Simulation summary

Hf2Co17 (space group R-3m) was studied in r2SCAN, where its net magnetic moment equals 1.45 μB per atom.
Within r2SCAN, the (11-1) surface of GdNi2B2 (space group C2/c) is found to have a work function of 2.64 eV.
Within r2SCAN, titanium monoselenide (TiSe) (space group P-6m2) is found to have a volume of 17.1 Å³ per atom. When TiSe (P63/mmc) is measured, the volume is 17.06 Å³/atom (diffraction).
CdIn4Sb4S (space group R3m) was studied in r2SCAN, where its net magnetic moment equals 0.00 μB per atom.
Within r2SCAN, TaNiPt2 (space group I4/mmm) is found to have a volume of 14.5 Å³ per atom.
AgHg2GaTe4 (space group I-42m) was studied in HSE06 with spin-orbit coupling, where its band gap by HSE06 with spin-orbit coupling equals 0.33 eV and its inversion energy by HSE06 (negative if inverted) equals 0.33 eV.
Within r2SCAN, wolframite-type gallium tantalate (space group P2/c) is found to have a density of 8.22 g/cm³, an energy above competing phases of -15 meV/atom and a cohesive energy of 6.38 eV/atom.
La3VO6 (space group Cmc21) was studied in r2SCAN+U (remark: not an altermagnet), where its spin polarisation of a current along its best direction equals 0.00 %, its largest altermagnetic splitting equals 0.00 eV and its mean altermagnetic splitting equals 0.000 eV.
Within GW (G0W0@r2SCAN), Li2MgH4 (space group Pbam) is found to have a calculated band gap of 6.07 eV.
Within isotropic Eliashberg theory in r2SCAN, Ru3Al2Si (space group Cmmm) is found to have a superconducting temperature by isotropic Eliashberg theory in r2SCAN of 0.0 K.
Within derived from the RPA on the volume (on r2SCAN's orbitals), YCu4Al2 (space group I4/mmm) is found to have a density by the RPA of 6.30 g/cm³.
AlCrSbO6 (space group P42nm) was studied in r2SCAN, where its shear modulus equals 112 GPa and its Young's modulus equals 291 GPa.
Rb2Mg(H2P2O7)2·2H2O (space group P-1) was studied in r2SCAN+rVV10, where its volume equals 11.5 Å³ per atom.
Hf7TiO16 (space group P1) was studied in HSE06, where its Young's modulus in HSE06 equals 211 GPa, its shear modulus equals 87 GPa, its bulk modulus in HSE06 equals 121 GPa and its polycrystalline Poisson's ratio equals 0.210.
Within r2SCAN with the coupling to phonons, Ti3C2N (space group Immm) is found to have a Sommerfeld coefficient γ in r2SCAN of 4.84 mJ/(mol K²).
ScIn(BO3)2 (space group R-3) was studied in r2SCAN, where its density equals 4.49 g/cm³, its energy above competing phases equals -3 meV/atom and its cohesive energy equals 6.37 eV/atom.
Within r2SCAN, Ru4Pt3 (space group R-3m) is found to have a density of 16.40 g/cm³, an energy above competing phases of 77 meV/atom, a cohesive energy of 5.97 eV/atom and a states at Fermi level of 1.28 per eV per atom.
Within r2SCAN, a (001)-oriented surface of Hf3Cr2Ga6 (space group Pmmn) is found to have a surface energy of 1.73 J/m².
Within r2SCAN, CdAs2 (space group I4122) is found to have a shear modulus of 22 GPa and a Young's modulus of 56 GPa.
TaOs3 (space group Pm-3m) was studied in r2SCAN, where its volume equals 14.9 Å³ per atom.
Within r2SCAN+U, Mn2V3O8 (space group P63) is found to have a volume of 11.1 Å³ per atom.
Ca2Ni3P4 (space group P-4m2) was studied in the RPA on the bulk modulus (on r2SCAN's orbitals), where its bulk modulus by the RPA equals 110 GPa.
Within r2SCAN, fluorite urania is found to have a formation energy of -3.67 eV per atom. When UO2 (Fm-3m) is measured, the formation enthalpy is -259.2 kcal/mol (fcc cubic).
Within r2SCAN, indium oxyhydroxide (InO(OH)) (space group Pmn21) is found to have a volume of 10.0 Å³ per atom. In the lab, it shows a volume of 9.80 Å³/atom (diffraction).
Er2CoAl3 (space group P63/mmc) was studied in r2SCAN, where its volume equals 18.3 Å³ per atom.
Within HSE06, HgGaSbTe (space group R3m) (remark: without spin-orbit coupling) is found to have a calculated band gap of 0.23 eV.
Within r2SCAN, a (11-23)-oriented surface of Zr2Fe3Si (space group P63/mmc) is found to have a surface energy of 2.43 J/m².
InGaAsP (space group R3m) was studied in derived from AFQMC on cohesion (with the RPA's size correction), where its correlation contribution to the cohesive energy equals 1.65 eV per atom.
CuRuO4 (space group Cmmm) was studied in HSE06, where its calculated least direct gap equals 1.47 eV, its density equals 6.13 g/cm³ and its energy above competing phases equals 175 meV/atom.
Within r2SCAN, Cu3Ni4ScO12 (space group Im-3) is found to have a formation energy of -1.23 eV per atom.
Within r2SCAN, RbCO2F (space group P21/m) is found to have a formation energy of -1.95 eV per atom.
calcium magnesium silicide (CaMgSi) (space group P4/nmm) was studied in r2SCAN, where its density equals 2.20 g/cm³, its energy above competing phases equals 25 meV/atom and its cohesive energy equals 3.30 eV/atom.